molybdenum disulfide, Cl substitutional on S in a sheet, 1 in 24 by DFT-r2SCAN (remark: doubtful) -> E_vac − E_F 4.43 eV
CdCl2, Sb substituting for Cd in a sheet, 14.3% Sb by DFT-r2SCAN -> cell spin magnetic moment 1 μ_B, largest on-site spin moment 0.378 μ_B
Ga3P2As [I-4m2], (100) surface, 5.8 Å film by DFT-PBEsol -> CBM depth below vacuum 5.02 eV
3R-tungsten disulfide [R3m] by DFT (LDA) (remark: doubtful: it includes the strain energy of another functional's geometry) -> ΔE_f -1.03 eV/atom [experiment: WS2 (hexagonal, P63/mmc): formation enthalpy = -259.4 kJ/mol (298 K)]
WMo2 [Fmmm], (010)-oriented surface, 4.5 Å film by MACE-MPA-0 (machine-learned potential) -> surface energy 2.71 J m⁻²
ordered GaTe0.5Se0.5 [P3m1], two-dimensional (2D) nanosheet, 2 layers by r2SCAN+D3(BJ) (remark: doubtful) -> CBM depth below vacuum 4.39 eV
B1 aluminum nitride, C substitutional on N, 6.25% C by DFT-r2SCAN (remark: doubtful) -> cell spin magnetic moment 0.344 μ_B, largest on-site spin moment 0.091 μ_B
AgO [P21/c], (001) surface, 5.4 Å film by DFT-PBE -> calculated E_gap 0.00 eV [experiment: bulk AgO (P21/c): band gap = 1.0 eV (lower end of a quoted experimental range)]
alpha-NaFeO2-type potassium bismuth sulfide, (11-20)-oriented surface, 6.1 Å film by DFT (LDA) -> CBM depth below vacuum 3.71 eV
β-SbO2 [C2/c], (001) surface, 9.1 Å film by DFT-r2SCAN -> E_vac − E_F 6.60 eV
berndtite (tin disulfide) [P-3m1], two-dimensional (2D) nanosheet, 1 layer by DFT (LDA) -> ΔE_f -0.45 eV/atom
wurtzite cadmium sulfide [P6_3mc] by PET-OMAD-S (machine-learned potential) -> bulk modulus B_0 60 GPa [experiment: bulk modulus = 62.6 GPa (wurtzite)]
NiCO3 [R-3c], Au substituting for Ni, 1 in 8 by DFT-r2SCAN -> cell spin magnetic moment 1 μ_B, largest on-site spin moment 1.690 μ_B
ordered Si1.5Ge0.5C [Cc] by PET-OMat-S (machine-learned potential) (remark: without LO-TO splitting) -> highest optical phonon frequency at Γ 746 cm-1
naquite (iron monosilicide), (001)-oriented surface, 6.6 Å film by DFT-PBE (remark: doubtful: it includes the strain energy of another functional's geometry) -> surface energy 2.42 J m⁻²
arsenic telluride [C2/m], two-dimensional (2D) nanosheet, 4 layers by r2SCAN+D3(BJ) -> orientationally averaged effective hole mass (harmonic average) 0.455 m_0